Simulation summary

Q: What does PBE+U give for GdPtGe2 (Immm)?
A: The volume is 20 Å³/atom.

Task: estimate the PBE+D3(BJ) result for Ga2 In2 S1 Se3 (P3m1, No. 156).
Answer: formation energy -0.5 eV/atom

Q: What does MACE-MPA-0 (machine-learned potential) give for C6 Mo1 Nb1 Ru4 (P-6m2, No. 187) (+4.5% [0001] uniaxial strain)?
A: The volume is 10 Å³/atom.

Q: What does DFT-PBEsol give for S1 Se1 Zn2 (P3m1, No. 156) ((0001) plane strained biaxially by -1.2%)?
A: The hole mass (harmonic mean over directions) is 0.363 m_e, the energy relative to the unstrained cell is 3.131 meV/atom and the mean in-plane stress, positive in tension is -1.791 GPa.

Task: estimate the SevenNet-l3i5 (machine-learned potential) result for Na2TaNbO6 (R3) (+2% biaxial strain in the (0001) plane).
Answer: volume 14 Å³/atom

Q: What does DFT-PBEsol give for C1 N3 Nb2 Ti2 (Pmmm, No. 47) ((100) biaxial strain, ε∥ = +2%, ε⊥ = 0) (remark: doubtful: the k-mesh, or the interpolation on it, may be too coarse)?
A: The density of states within about 0.2 eV of the Fermi level is 0.411 states/eV per atom.

Task: estimate the DFT-PBEsol result for diamond-cubic Ge (Fd-3m).
Answer: volume 23 Å³/atom
Experimentally, it has a volume of 22.64 Å³/atom (298 K, diffraction).

Q: What does revTPSS give for HZO (HfZrO4) (Pmmn, No. 59) ((001) biaxial strain, ε∥ = -3%, ε⊥ = 0)?
A: The hole mass (harmonic mean over directions) is 1.010 m_e.

Q: What does PBE0@PBE give for As1 Bi1 F2 N2 (C2/c, No. 15) (sheared by +3% between the [001] and [010] axes) (remark: doubtful: the k-points may have missed a band edge, or a crossing of bands)?
A: The calculated band gap is 3.8 eV.

Q: What does DFT-PBEsol give for WMo2NbSe8 (P-6m2)?
A: The density of states within about 0.4 eV of the Fermi level is 0.218 states/eV per atom.

Q: What does DFT-PBE give for Pb2NbTiO6 (P4/mmm) (+3% uniaxial strain along [110], other dimensions held)?
A: The density of states within about 0.2 eV of the Fermi level is 0.267 states/eV per atom, the largest spin moment on one atom is 0.016 μB, the energy relative to the unstrained cell is 8.621 meV/atom and the uniaxial stress, positive in tension is 7.255 GPa.

Task: estimate the DFT-PBEsol result for Bi2 Ge2 Te5 (Cm, No. 8) (under uniaxial strain of -3% in the [010] direction, other dimensions fixed).
Answer: energy relative to the unstrained cell 12.33 meV/atom and uniaxial stress, positive in tension -4.313 GPa

Task: estimate the HSEsol result for a nanosheet of titanium trifluoride (TiF3) (under an in-plane biaxial strain of -1%).
Answer: calculated band gap 2.8 eV

Task: estimate the DFT-r2SCAN result for a sheet of In5GaTe6.
Answer: ionization potential 5.6 eV

Task: estimate the DFT-PBE result for In (Im-3m).
Answer: density of states within about 0.2 eV of the Fermi level 0.477 states/eV per atom, mean Fermi velocity 14.44 10⁵ m/s, elastic constant C11 33.92 GPa, elastic constant C12 34.73 GPa and elastic constant C44 9.91 GPa

Task: estimate the DFT-PBE result for K1 Sb1 Se2 (P2/c, No. 13) (+1.5% [001] uniaxial strain).
Answer: volume 35 Å³/atom
In experiments on unstrained K1 Sb1 Se2 (P-1), the volume is 30.48 Å³/atom (diffraction).

Task: estimate the PET-OMAD-S+D3(BJ) (machine-learned potential) result for H2 Mg4 O5 (P-3m1, No. 164) (+1% [1-100] uniaxial strain).
Answer: energy relative to the unstrained cell 0.672 meV/atom and uniaxial stress, positive in tension 2.552 GPa

Task: estimate the DFT (LDA) result for Hf1 N2 V1 (P4/mmm, No. 123) (under uniaxial strain of -3.6% in the [100] direction, other dimensions fixed) (remark: not the ground state).
Answer: magnetic moment 0.0 μB/atom

Task: estimate the PBE0 result for As1 In2 P1 (Pmn21, No. 31).
Answer: calculated smallest direct gap 1.610 eV

Task: estimate the DFT-PBE result for Ge3SiO8 (Cmmm) (on the lattice of Sn3SiO8).
Answer: calculated band gap 0.0 eV

Q: What does DFT-PBE give for CuAu-ordered InGaP2?
A: The volume is 24 Å³/atom.

Q: What does GFN1-xTB (tight binding) give for CoNi4Si10 (Immm) (+1.2% biaxial strain in the (001) plane)?
A: The volume is 15 Å³/atom.

Q: What does vdW-DF2 give for Re1 S4 Sn1 (P3m1, No. 156) (under 0.5 GPa)?
A: The magnetic moment is 0.1 μB/atom.

Q: What does HSE06@PBE give for Cd1 Hg1 Se3 Zn1 (C2221, No. 20)?
A: The calculated band gap is 1.0 eV.

Task: estimate the DFT-PBE result for Ba1 Bi1 Ca1 O6 Y1 (F-43m, No. 216).
Answer: density 5.969 g/cm³, mean distance to the nearest neighbour 2.298 Å, lattice constant a 8.598 Å and mean distance from the Bi site to its 6 nearest neighbours 2.099 Å

Q: What does DFT-PBEsol give for Ag1 In1 (P-6m2, No. 187) ((0001) plane strained biaxially by +4.5%)?
A: The lowest optical phonon at the zone centre (negative if imaginary) is 81.49 cm⁻¹.

Q: What does DFT-PBE give for Al3 B2 N3 Sb2 (R3m, No. 160) (under 4 GPa)?
A: The volume is 13 Å³/atom.

Q: What does DFT-r2SCAN give for RuNiGeSi (Pmn21)?
A: The lattice constant a is 3.096 Å, the lattice constant b is 5.510 Å, the lattice constant c is 6.290 Å, the density is 8.063 g/cm³, the mean distance to the nearest neighbour is 2.362 Å and the shortest distance from Ge to its first shell of neighbours is 2.394 Å.

Q: What does HSEsol give for C2 K2 Pt1 (P-3m1, No. 164)?
A: The calculated band gap is 1.5 eV.

Q: What does DFT-PBE give for Al1 Bi1 O3 (R3m, No. 160)?
A: The calculated band gap is 2.5 eV.

Q: What does DFT (LDA) give for S1 Se1 Te4 Zn6 (P3, No. 143)?
A: The hole mass (harmonic mean over directions) is 0.233 m_e.

Task: estimate the DFT-r2SCAN result for kyanite (Al2SiO5) (under uniaxial strain of +3% in the [001] direction, other dimensions fixed).
Answer: electron effective mass 0.41 m_e